First-principles data

Formula; Space group; System; observed; Method; Remark; Result
defect chalcopyrite mercury selenogallate; I-4; -; -; DFT (PBE); -; directionally averaged hole effective mass (harmonic mean) 0.250 m_e
CrN; P-6m2; +2.4% biaxial strain in the (11-20) plane, other dimensions held; -; DFT (PBE); -; "mean nearest-neighbour (NN) spacing 2.047 Å; distance from chromium to the closest atom in its first coordination shell 2.047 Å; distance from chromium to the furthest atom in its first coordination sphere 2.069 Å"
BiSbSe3; -; sheet, in-plane strain: +4%, biaxial; -; MACE-MPA-0 (machine-learned potential); without LO-TO splitting; maximum zone-center phonon frequency (no LO-TO splitting) 203 cm⁻¹
Bi3SbSe6; -; sheet, +2% in-plane uniaxial strain perpendicular to the shortest lattice vector, other dimensions fixed; -; PBE0@PBE; -; computed minimum vertical band gap 2.059 eV
ZrHfSiGeO8; Cm; -; -; DFT (PBE); -; computed E_gap 3.68 eV
aluminium trichloride; -; sheet; -; r2SCAN meta-GGA; -; "unit-cell parameter a 5.946 Å; mean nearest-neighbour (NN) spacing 2.323 Å; geometric thickness (center to center of the outermost atoms) 2.651 Å; distance from chlorine to the closest atom in its first coordination shell 2.323 Å; distance from chlorine to the furthest atom in its first coordination sphere 2.323 Å"
ZnHgSe2; P3m1; -2% axial strain in the [0001] direction; -; DFT (PBEsol); -; minimum optical phonon frequency ω_min at the Γ point (imaginary modes negative) 23.98 cm⁻¹
fcc elemental gallium; -; -; Ga (Cmcm): volume 18.68 Å³/atom (257 K, diffraction); SevenNet-0 (machine-learned potential); -; atomic volume 18.9 A^3/atom
CsCl-type RuAl; -; -; -; PET-OMat-S (machine-learned potential); without LO-TO splitting; maximum zone-center phonon frequency (no LO-TO splitting) 305 cm⁻¹
sodium metaphosphate; R-3c; ε_biax = +1.5% in the (0001) plane; -; RPBE; -; computed E_gap 3.76 eV
ZnCdMg4As4; Pm; ε_biax = -0.5% in the (100) plane; -; PET-OMat-S+D3(BJ) (machine-learned potential); -; atomic volume 20.2 A^3/atom
ReSeTe; -; sheet; -; PW91; -; density of states N(E) averaged over approximately EF ± 0.2 eV 0.812 states/eV per atom
Fe2Si3; P-4c2; +1.5% biaxial strain in the (001) plane; -; PET-OMAD-S (machine-learned potential); -; atomic volume 11.9 A^3/atom
lead zirconate titanate 50/50; Pmm2; +1% axial strain in the [001] direction; -; DFT (PBE); doubtful; CBM effective mass 1.17 m_e
In3B2As5; R3m; -; -; DFT (PBEsol); -; "density 5.573 g/cm³; mean nearest-neighbour (NN) spacing 2.328 Å; unit-cell parameter a 3.925 Å; unit cell dimension c 49.63 Å; average nearest-neighbor distance at the 4-coordinate In site 2.554 Å"
SnBaO2; R3m; -; -; MACE-MPA-0 (machine-learned potential); -; atomic volume 21.5 A^3/atom
CrTiN2; Pmm2; -; -; SevenNet-l3i5 (machine-learned potential); -; "Hill shear modulus 141.9 GPa; E_Hill 369.8 GPa; Voigt-Reuss-Hill Poisson ratio ν_VRH 0.302; polycrystalline longitudinal elastic wave velocity vl 9.149 km s⁻¹; aggregate shear-wave velocity VS 4.868 km s⁻¹; Debye temperature from elastic wave velocities 782.5 K"
In2Sb2S3Se3; R3m; P = 1 GPa; -; PBE+D3(BJ); -; directionally averaged hole effective mass (harmonic mean) 0.580 m_e
TiCoO2Br2; -; sheet, uniaxial strain of +2% in the sheet plane, transverse to the shortest primitive vector; -; DFT (PBEsol); -; "unit-cell parameter a 3.380 Å; cell parameter along the b axis 3.841 Å; mean nearest-neighbour (NN) spacing 2.141 Å; geometric thickness (center to center of the outermost atoms) 5.358 Å; distance from bromine to the closest atom in its first coordination shell 2.381 Å; distance from bromine to the furthest atom in its first coordination sphere 2.595 Å"
CdHgBr2I2; P-4m2; -; -; PET-OMAD-S+D3(BJ) (machine-learned potential); -; "Hill shear modulus 6.18 GPa; E_Hill 16.81 GPa; C11 36.82 GPa; C12 10.88 GPa; C13 17.52 GPa; C33 20.41 GPa"
disilver oxide; P-3m1; in the unit cell of Ti2O; -; DFT (PBE); -; "ab-plane ρ × λ 9.285 10⁻¹⁶ Ω m²; c-axis resistivity–mean free path product 9.020 10⁻¹⁶ Ω m²"
WTiS3Se; P3m1; -; -; PBE+D3(BJ); -; atomic volume 18.4 A^3/atom
CrW2N3; P-6m2; -; -; SevenNet-l3i5 (machine-learned potential); not the ground state; atomic volume 9.8 A^3/atom
yttrium indate; R32; -; -; r2SCAN meta-GGA; -; minimum optical phonon frequency ω_min at the Γ point (imaginary modes negative) 138.0 cm⁻¹